Simulation summary

1. face-centered cubic Co: r2SCAN+rVV10 elastic stiffness c12 183.1 GPa, elastic stiffness c44 177.0 GPa, max. atomic spin moment ms 1.931 μB; vs observed: C12 = 160 GPa (298 K), C44 = 92 GPa (298 K); Co (cubic close-packed (fcc), nanocrystalline, Fm-3m): ordered moment = 1.8 μB (film, 21.6 nm, for Co, 300 K, SQUID magnetometry)
2. bcc Fe (Im-3m): DFT (r2SCAN) elastic stiffness c12 159.2 GPa, elastic stiffness c44 100.1 GPa, max. atomic spin moment ms 2.711 μB, ν_VRH 0.338, vL (polycrystal) 5.875 km s⁻¹, polycrystalline transverse sound velocity 2.910 km s⁻¹; vs observed: C12 = 141 GPa (α, bcc, single crystal, 298 K), C44 = 116 GPa (bcc, 250 K), ordered moment = 2.2 μB (bcc, for Fe, 0 K, neutron diffraction), Poisson's ratio = 0.28 (α, 293 K), longitudinal speed of sound = 5957 m/s (293 K), transverse speed of sound = 3240 m/s (293 K)
3. Ni (Fm-3m): DFT (PBEsol) elastic stiffness c12 183.1 GPa, elastic stiffness c44 148.8 GPa, max. atomic spin moment ms 0.653 μB, ν_VRH 0.296, vL (polycrystal) 6.282 km s⁻¹, polycrystalline transverse sound velocity 3.383 km s⁻¹; vs observed: C12 = 147 GPa (cubic, single crystal, 298 K), C44 = 125 GPa (single crystal, 300 K), ordered moment = 0.6 μB (fcc, for Ni, 0 K, neutron diffraction), Poisson's ratio = 0.312 (293 K, unmagnetised, soft), longitudinal speed of sound = 5814 m/s (polycrystal, hard), transverse speed of sound = 3080 m/s (fcc)
4. B1 HfN: DFT (PBEsol) elastic stiffness c12 254.1 GPa, elastic stiffness c13 109.6 GPa, elastic stiffness c33 652.9 GPa, elastic stiffness c44 122.8 GPa; vs observed: C12 = 119 GPa (295 K, neutron scattering), C44 = 150 GPa (rock salt)
5. tetragonal SnNiPF (P4/mmm): DFT (PBE) elastic stiffness c12 34.63 GPa, elastic stiffness c13 38.50 GPa, elastic stiffness c33 266.7 GPa, elastic stiffness c44 14.45 GPa, max. atomic spin moment ms 0.689 μB, ν_VRH 0.313
6. tetragonal CrTaC2 (P4/mmm), at the lattice parameters of VTaC2: DFT (PBE) elastic stiffness c12 189.9 GPa, elastic stiffness c13 98.38 GPa, elastic stiffness c33 603.3 GPa, elastic stiffness c44 145.9 GPa, max. atomic spin moment ms 1.968 μB
7. hexagonal PdNi (P-6m2): DFT (PBEsol) elastic stiffness c12 161.6 GPa, elastic stiffness c13 152.2 GPa, elastic stiffness c33 323.4 GPa, elastic stiffness c44 53.20 GPa, max. atomic spin moment ms 0.807 μB, direction-averaged ωp 6.027 eV
8. tetragonal CaFeO2 (P4/mmm): DFT (PBEsol) elastic stiffness c12 89.38 GPa, elastic stiffness c13 57.94 GPa, elastic stiffness c33 170.8 GPa, elastic stiffness c44 60.50 GPa, max. atomic spin moment ms 2.553 μB, ν_VRH 0.230